When the Be-Al compound BeAl (P-6m2, #187) (under 8 GPa) is calculated with PBE+D3(BJ), the density of electronic states g(E) within roughly 0.2 eV on either side of the Fermi level is 0.384 states/eV per atom.

We ran rVV10 on WMo3S8 (P-6m2) (-0.8% biaxial strain in the (0001) plane) and found that its strain along the (0001) plane normal is 0.375 %.

We ran rigid-ion Morse (force field) on ordered Mg0.25Zn0.75O (Amm2, #38) (uniaxially strained by +2% along [100], zero transverse strain) and found that its strain energy per atom is 3.326 meV per atom and its uniaxial normal stress (compression negative) is 4.277 GPa.

We ran DFT (LDA) on Sb2SSeTe (R3m) and found that its mh* (harmonic average over directions) is 0.196 m_0.

When a sheet of CaHI is calculated with PBE+SOC, the E_vac − E_CBM is 2.61 eV.

We ran DFT (r2SCAN) on Ga3AlAs4 (Amm2) (at 8 GPa) and found that its lowest Γ-point phonon frequency excluding acoustic modes (imaginary reported as negative) is 54.00 1/cm.

When ordered PtS0.75Se1.25 (P3m1, #156) ((0001) in-plane biaxial strain of +1.2%) is calculated with DFT (LDA), the density of electronic states g(E) within roughly 0.4 eV on either side of the Fermi level is 0.228 states/eV per atom.

We ran PBE+D3(BJ) on In4TeSe2S (P3m1, #156) and found that its formation enthalpy is -0.44 eV per atom.

When the W-Pd compound WPd (P4/mmm, #123) is calculated with DFT (PBE), the D_calc is 15.64 g cm⁻³, the mean nearest-neighbor separation is 2.726 Å, the cell parameter a is 2.726 Å, the c-axis lattice parameter is 4.147 Å and the mean bond length between the W site and its 12 nearest neighbours is 2.796 Å.

We ran DFT (LDA) on MgZnO2 (R-3m) and found that its bulk modulus is 182 GPa.

We ran DFT (PBEsol) on the rubidium potassium indium fluoride Rb2KInF6 (Fm-3m, #225) and found that its average volume per atom is 18.9 A^3/atom. Measurements on it find a volume of 18.78 Å³/atom (298 K, diffraction).

We ran rev-vdW-DF2 on V2WMoS8 (P-6m2) and found that its magnetic moment per atom is 0.12 μB per atom.

We ran DFT (PBEsol) on Magnéli phase V5O9 (P-1, #2) ((001) in-plane biaxial strain of +0.8%) and found that its maximum first-shell V–neighbour separation r_max is 2.117 Å and its strain along the (001) plane normal is -0.633 %.

We ran DFT (PBE) on the sodium tantalum oxide Na4TaO4 (I4/m, #87) and found that its average volume per atom is 15.7 A^3/atom.

We ran PBE+D3(BJ) on 2H-WSe2 (under 1.5 GPa) and found that its volumetric change is -2.600 %.

We ran DFT (r2SCAN) on marcasite-type RuAs2 and found that its calculated minimum direct energy gap is 0.939 eV.

We ran DFT (PBEsol) on ordered Sc0.5Ga0.5N (P4/mmm, #123) and found that its second-order elastic constant C44 is 154.6 GPa.

We ran HSE06@PBE on Li2GeMoO6 (R-3, #148) (under 6 GPa) and found that its calculated energy band gap is 4.14 eV.

We ran SevenNet-0 (machine-learned potential) on the vanadium niobium oxide VNbO4 (I-4m2, #119) and found that its average volume per atom is 13.0 A^3/atom.

When ordered Al0.25In0.75Sb (Cm, #8) is calculated with DFT (r2SCAN) (remark: doubtful), the formation enthalpy is -0.23 eV per atom.

When HfZrSi2O8 (I-4m2) is calculated with SevenNet-l3i5 (machine-learned potential), the average volume per atom is 11.2 A^3/atom.

When a sheet of SnGeO4 is calculated with rSCAN, the calculated minimum direct energy gap is 3.736 eV.

We ran DFT (PBEsol) on the Cd-Zn compound CdZn2 (P6/mmm, #191) and found that its D_calc is 8.002 g cm⁻³, its mean nearest-neighbor separation is 2.659 Å, its cell parameter a is 4.357 Å, its c-axis lattice parameter is 3.069 Å and its mean bond length between the Cd site and its 14 nearest neighbours is 2.964 Å.

When HfSiC2 (R3m) is calculated with SCAN (remark: doubtful: it includes the strain energy of another functional's geometry), the formation enthalpy is -0.15 eV per atom.

When Sr2MgMoO6 (I4/m) is calculated with HSE06@PBE, the calculated energy band gap is 4.08 eV. Measurements on it find a band gap of 2.7 eV (powder, diffuse reflectance).

We ran DFT (PBEsol) on ordered Cd0.25Zn0.75O (P3m1, #156) and found that its cell parameter a is 3.299 Å, its c-axis lattice parameter is 10.90 Å, its D_calc is 6.018 g cm⁻³ and its mean nearest-neighbor separation is 1.988 Å.

We ran DFT (PBE) on the cesium indium niobium bromide Cs4InNbBr12 (R-3m, #166) (+1.6% uniaxial deformation along [11-20]) and found that its strain energy per atom is 0.206 meV per atom and its uniaxial normal stress (compression negative) is 0.124 GPa.

When ordered Hf0.5Zr0.5N (P-6m2, #187) is calculated with PET-OMat-S (machine-learned potential), the formation enthalpy is -1.77 eV per atom.

When Ge2Si (P3m1, #156) is calculated with PET-OMAD-S (machine-learned potential), the average volume per atom is 21.7 A^3/atom.

We ran DFT (r2SCAN) on the bismuth ruthenium aluminum oxide BiRuAl2O6 (R3, #146) (under 5 GPa) and found that its magnetic moment per atom is 0.10 μB per atom.

We ran DFT (PBEsol) on Al2B2N3Sb (P3m1) (at 5 GPa) and found that its cell parameter a is 3.084 Å, its c-axis lattice parameter is 10.45 Å, its D_calc is 4.615 g cm⁻³, its mean nearest-neighbor separation is 1.724 Å, its shortest center-to-vertex distance in the Al coordination polyhedron is 1.874 Å and its maximum first-shell Al–neighbour separation r_max is 1.883 Å.

We ran revTPSS on the Mn-Co-Ni compound MnCoNi (P3m1, #156) and found that its density of electronic states g(E) within roughly 0.2 eV on either side of the Fermi level is 1.473 states/eV per atom, its avg. Fermi velocity vF is 2.138 10⁵ m/s, its spin polarization near the Fermi level is -17.34 % and its maximum local spin moment is 2.714 μ_B.